## t-zirconium dioxide, +1% biaxial strain in the (001) plane
DFT (PBEsol) results
lattice constant a: 3.623 Å
lattice constant c: 5.155 Å
density: 6.048 g/cm³
mean distance to the nearest neighbour: 2.086 Å
shortest distance from O to its first shell of neighbours: 2.086 Å
longest distance from O to its first shell of neighbours: 2.086 Å
measured: unstrained ZrO2 (P42/nmc): a = 3.599, c = 5.159 Å (powder X-ray diffraction); unstrained ZrO2 (tetragonal, P42/nmc): density = 6.1 g/cm³